Within HSE06 hybrid DFT, tetragonal rutile O2Sn is found to have an a-axis lattice constant of 4.760 Å, a c lattice constant of 3.193 Å, a calculated density of 6.920 g cm⁻³, a mean nearest-neighbour distance of 2.060 Å, a shortest bond length from O to its first coordination sphere of 2.060 Å and a maximum first-shell bond length around oxygen of 2.062 Å. Measurements on it find a = 4.718, c = 3.161 Å (cassiterite) and a density of 6.85 g/cm³ (rutile).

Within r2SCAN+D3(BJ), C6H4BrNO (P2_1) (pressure: 1 GPa) (remark: doubtful: this method may have relaxed the cell to another structure than the given one) is found to have an a-axis lattice constant of 7.303 Å and a c lattice constant of 11.08 Å. In experiments on C6H4BrNO (P21), a = 6.436, b = 3.837, c = 12.878 Å (single crystal, 100 K, single-crystal diffraction, on the paper's own axes).

Within r2SCAN meta-GGA, Ba5Ga5Sn (P-6m2) ((0001)-plane biaxial strain: +1.2%) is found to have an a-axis lattice constant of 6.141 Å, a c lattice constant of 10.75 Å, a calculated density of 5.459 g cm⁻³, a mean nearest-neighbour distance of 3.139 Å, a shortest bond length from Ba to its first coordination sphere of 3.526 Å and a maximum first-shell bond length around barium of 4.406 Å. Experiment gives unstrained Ba5Ga5Sn (P-6m2) a = 5.995, c = 10.86 Å (diffraction).

corundum-type O3V2 was studied in r2SCAN meta-GGA, where its a-axis lattice constant equals 4.981 Å, its c lattice constant equals 14.04 Å, its calculated density equals 4.950 g cm⁻³, its mean nearest-neighbour distance equals 1.973 Å, its shortest bond length from V to its first coordination sphere equals 1.973 Å and its maximum first-shell bond length around vanadium equals 2.068 Å. In experiments on it, a = 4.952, c = 14.002 Å (diffraction at ambient pressure) and the density is 4.87 g/cm³ (corundum, given as specific gravity).

Within r2SCAN meta-GGA, NbNi3 (Pmmn) is found to have an a-axis lattice constant of 4.215 Å, a length of lattice vector b of 5.064 Å, a c lattice constant of 4.512 Å, a calculated density of 9.276 g cm⁻³ and a mean nearest-neighbour distance of 2.503 Å. When it is measured, a = 4.26, b = 5.116, c = 4.565 Å (diffraction, on the paper's own axes).

Ni3Pb4Pt2 (P3m1) (pressure: 9 GPa) was studied in r2SCAN meta-GGA, where its a-axis lattice constant equals 4.223 Å, its c lattice constant equals 10.36 Å, its calculated density equals 14.48 g cm⁻³, its mean nearest-neighbour distance equals 2.585 Å, its shortest bond length from Ni to its first coordination sphere equals 2.449 Å and its maximum first-shell bond length around nickel equals 2.788 Å.

Within r2SCAN meta-GGA, orthorhombic Cu3Ge (+2% strain applied along the [100] axis) is found to have an a-axis lattice constant of 4.263 Å, a length of lattice vector b of 5.199 Å, a c lattice constant of 4.503 Å, a calculated density of 8.762 g cm⁻³, a mean nearest-neighbour distance of 2.565 Å and a shortest bond length from Cu to its first coordination sphere of 2.557 Å. In the lab, Cu3Ge (Pmmn) shows a = 4.2 Å (on the paper's own axes).

Within r2SCAN+D3(BJ), Br4CuIn (C2/m) is found to have an a-axis lattice constant of 12.65 Å, a length of lattice vector b of 3.879 Å, a c lattice constant of 6.637 Å, a calculated density of 5.157 g cm⁻³, a mean nearest-neighbour distance of 2.655 Å and an angle between the a and c axes of the conventional cell of 100.2 degrees.